Computed values

At the optB86b-vdW level, WC-type VN (P-6m2) shows a V/N of 8 Å3/atom. Experiment gives VN (Fm-3m) a volume of 8.82 Å³/atom (293 K, diffraction). According to GGA-PBEsol, Ti₆Mo₃WRh₂ (I4mm, No. 107) has a V/N of 15 Å3/atom. According to GGA-PBEsol, Ta2C (P-31m) has a V/N of 14 Å3/atom. Measurements on Ta2C (P-3m1) find a volume of 13.77 Å³/atom (293 K, diffraction). According to HSE, K3AgH4 (Imm2) has a V/N of 20 Å3/atom.